When CoMn2F6 (C2/m) is calculated with r2SCAN+U, the V/N is 11.8 Å3/atom.
We ran r²SCAN on tantalum dioxyfluoride (TaO2F) (P4/mmm) and found that its V/N is 15.1 Å3/atom.
We ran r²SCAN on NaScW2O8 (C2/c) and found that its V/N is 12.0 Å3/atom.
When C6H4O2S2 (P-1) is calculated with r2SCAN+D4, the V/N is 12.4 Å3/atom.
We ran r²SCAN on ReNi9Ga2 (P4/mmm) and found that its V/N is 11.2 Å3/atom.
As measured, LiBF4 (P3121) has a volume of 12.67 Å³/atom (200 K, diffraction). We ran PBE0 on lithium tetrafluoroborate (LiBF4) (I-4) and found that its V/N is 16.0 Å3/atom.
When Li2C (C2/m) is calculated with r²SCAN, the V/N is 9.9 Å3/atom.
We ran r²SCAN on LuFe2Si2 (I4/mmm) and found that its V/N is 15.0 Å3/atom.
We ran r2SCAN+rVV10 on FeCrF6 (R-3) and found that its V/N is 11.6 Å3/atom.
We ran r²SCAN on Mg3AlN3 (R3m) and found that its V/N is 11.8 Å3/atom.
We ran PBE on LiSc2Ir (Fm-3m) and found that its V/N is 17.5 Å3/atom.
In the lab, LiFePO4 (Pnma) shows a volume of 10.40 Å³/atom (293 K, diffraction). We ran PBE+U on lithium iron phosphate (LiFePO4) (Cmcm) and found that its V/N is 10.5 Å3/atom.